Calculated properties

r2SCAN gives CsMgF3 [Pm-3m] (+3% uniaxial strain along [111]) a mh* (harmonic average over directions) of 1.312 m_e. PBE predicts that Cd3HgZn2Te6 [P3m1, trigonal] (external pressure of 4.5 GPa) has an a-axis length of 4.398 Å, a c-axis lattice parameter of 21.98 Å, a density ρ of 6.468 g/cm^3, an average nearest-neighbor distance of 2.685 Å, a shortest bond length from Te to its first coordination sphere of 2.603 Å and a maximum distance from Te to its first-shell neighbors of 2.766 Å. PBE+D3(BJ) gives GaAl2N3 [P63mc] (remark: doubtful: it includes the strain energy of another functional's geometry) an energy per atom referenced to the P3m1-ordered phase with 17% unlike pairs of 1.012 meV atom⁻¹. PBEsol predicts that CsCl-type cobalt monosilicide has a net spin moment of 0.23 μB per atom. SevenNet-0 (machine-learned potential) predicts that Pb2TiCrO6 [P4/mmm, tetragonal] has an elastic modulus C44 of 73.17 GPa. rev-vdW-DF2 gives SnTi2S6 [P-3m1, trigonal] a formation energy of -1.15 eV atom⁻¹. r2SCAN predicts that NbV4Si3 [I4/mcm, tetragonal] (biaxial ε∥ = +2.4%, (001) plane) has a DOS within ~0.4 eV of EF of 0.708 states/eV per atom and an average of the two in-plane principal stresses (tension taken as positive) of 9.917 GPa. r2SCAN gives hexagonal diamond Sn [P63/mmc] a DOS within ~0.2 eV of EF of 0.023 states/eV per atom. RPBE predicts that In5Al3P4As4 [Cm, monoclinic] has a theoretical smallest valence-to-conduction band gap at the same k-point of 0.831 eV. PET-OMAD-S (machine-learned potential) gives SnSi3C2Ge2 [Cm] (-1% biaxial strain in the (010) plane) a strain energy of 0.892 meV atom⁻¹ and an average of the two in-plane principal stresses (tension taken as positive) of -1.632 GPa. LDA gives a 2D sheet of Ge4P2BrCl (+6% in-plane uniaxial strain perpendicular to the shortest lattice vector) (remark: doubtful) an EA of 4.58 eV. MACE-MPA-0 (machine-learned potential) gives L10 NiFe [P4/mmm] (+2.4% biaxial strain in the (001) plane) a cell volume per atom of 11.7 Å³ per atom. In experiments on unstrained NiFe (P4/mmm), the volume is 11.49 Å³/atom (diffraction). MACE-MPA-0 (machine-learned potential) predicts that Hf3Zr5N8 [P-6m2] (P-6m2 order with 12% unlike pairs) has a formation energy of -1.73 eV atom⁻¹. PBE+D3(BJ) gives BiVSe4 [Cm, monoclinic] (external pressure of 0.5 GPa) a net spin moment of 0.04 μB per atom. PBEsol predicts that Cu5NiSn2 [Pmm2, orthorhombic] (+1.2% [001] uniaxial strain) has a DOS within ~0.2 eV of EF of 0.338 states/eV per atom and a longitudinal stress in uniaxial tension (+) or compression (−) of 1.169 GPa. r2SCAN gives Sc2InGaO6 [R3, rhombohedral] (+3% [1-100] uniaxial strain) a lowest optical phonon frequency at Γ (imaginary shown as negative) of 149.3 cm-1, a mean electronic dielectric constant ε∞ of 4.352 and a long-wavelength index of refraction (isotropic average) of 2.086. PET-MAD-S 1.6 (machine-learned potential) gives BaLaAl2Ge2 [Pmm2] a lowest optical phonon frequency at Γ (imaginary shown as negative) of 33.12 cm-1. r2SCAN gives Ta3Mg [Pm-3n, cubic] a lowest optical phonon frequency at Γ (imaginary shown as negative) of 33.58 cm-1. LDA predicts that TaRu2N3 [P-6m2, hexagonal] has a density ρ of 11.76 g/cm^3, an average nearest-neighbor distance of 2.098 Å, an a-axis length of 2.898 Å, a c-axis lattice parameter of 8.255 Å and an average Ru-site bond length (6 nearest neighbors) of 2.203 Å. PBE+D3(BJ) gives β-antimony(III) telluride [C2/m, monoclinic] (external pressure of 1 GPa) a cell volume per atom of 29.8 Å³ per atom. In the lab, Sb2Te3 (R-3m) at ambient pressure shows a volume of 31.97 Å³/atom (302 K, diffraction). PET-OMat-S (machine-learned potential) gives Cd3SSe2 [I-4m2] a cell volume per atom of 28.6 Å³ per atom. PBEsol predicts that B2 LaMg has a cell volume per atom of 29.8 Å³ per atom. In the lab, it shows a volume of 31.29 Å³/atom (diffraction). r2SCAN gives Rh2Sn [Pnma, orthorhombic] (-1% [010] uniaxial strain) a maximum distance from Sn to its first-shell neighbors of 2.934 Å and a ⟨ε⊥⟩ of 0.432 %. rigid-ion Morse (force field) predicts that MgZnO2 [R3m] (-2.4% biaxial strain in the (0001) plane) has a strain energy of 10.36 meV atom⁻¹ and an average of the two in-plane principal stresses (tension taken as positive) of -5.957 GPa. WC predicts that ZrTiSi2 [Pmn21, orthorhombic] has a DOS within ~0.2 eV of EF of 0.306 states/eV per atom. vdW-DF-cx gives K2ClBr [R-3m] (-1.5% uniaxial strain along [11-20]) (remark: without LO-TO splitting) a highest-frequency Γ mode without LO–TO splitting of 152 cm-1. PBE gives a 2D sheet of MoSnS4 a workfunction of 5.74 eV. PBEsol predicts that KAg4In6 [P-6m2] has a DOS within ~0.4 eV of EF of 0.320 states/eV per atom. PBE gives TiBiFe2O6 [R3] (-2.25% uniaxial strain along [11-20]) (remark: doubtful: the cells may differ in a second way, such as a distortion that only some of them made, so their differences needn't come from the stated change) a cell volume per atom of 11.8 Å³ per atom. PBE gives Si3P4 [P63/m] (at 1 GPa) an a-axis length of 9.754 Å, a c-axis lattice parameter of 3.671 Å, a density ρ of 2.285 g/cm^3, an average nearest-neighbor distance of 2.250 Å, a shortest bond length from P to its first coordination sphere of 2.247 Å and a maximum distance from P to its first-shell neighbors of 2.259 Å. HSE06@PBE gives Ge2Si [P3m1, trigonal] (biaxial ε∥ = +1.5%, (0001) plane) a theoretical Eg of 0.75 eV. PBE predicts that Cr6GaPb [Pm-3, cubic] has a formation energy of 0.31 eV atom⁻¹.